## trigonal CSi3 (P3m1)
PBEsol results
volume: 15 Å³ per atom

## monoclinic Al3Ag2CuO6 (C2/m)
PBEsol results
bulk modulus: 174 GPa

## h-BN, +1% strain along the [11-20] axis, no transverse cell relaxation
r2SCAN+rVV10 results
remark: without LO-TO splitting
highest zone-center phonon: 1342 cm⁻¹
lab value: unstrained BN (hexagonal, AA' stacking, P63/mmc): highest zone-centre phonon = 1367 cm⁻¹ (infrared spectroscopy)

## orthorhombic CoReB2 (Amm2)
HSE06 results
transverse speed of sound in a polycrystal: 3.561 km/s
elastic Debye temperature: 573.8 K

## monoclinic Pb2Sb2O7 (C2/m)
LDA results
calculated band gap: 1.2 eV

## monoclinic TlKRb2I4 (P2/m)
LDA results
elastic Debye temperature: 117.6 K

## triclinic Ga3TlTe4S4 (P1)
LAK results
remark: doubtful: it includes the strain energy of another functional's geometry
formation energy: -0.1 eV per atom

## tetragonal ordered CdSn0.5Si0.5As2 (I-42m), +3.6% [100] uniaxial strain
PBEsol results
density of states within about 0.2 eV of the Fermi level: 0.107 states/eV per atom
energy relative to the unstrained cell: 4.613 meV/atom
uniaxial stress, positive in tension: 1.661 GPa

## tetragonal GaRhSr (P4/nmm), biaxially strained by +1.5% in the (001) plane, cell otherwise fixed
HISS results
remark: without LO-TO splitting
highest zone-center phonon: 227 cm⁻¹

## Mg2SiTe4 (I-42m)
r2SCAN results
calculated smallest direct gap: 2.287 eV

## tetragonal ordered Ta0.125Nb0.875 (P4/mmm)
HSE06 results
lowest optical phonon at the zone centre (negative if imaginary): 97.92 cm⁻¹

## TiMo2V (F-43m)
r2SCAN results
volume: 15 Å³ per atom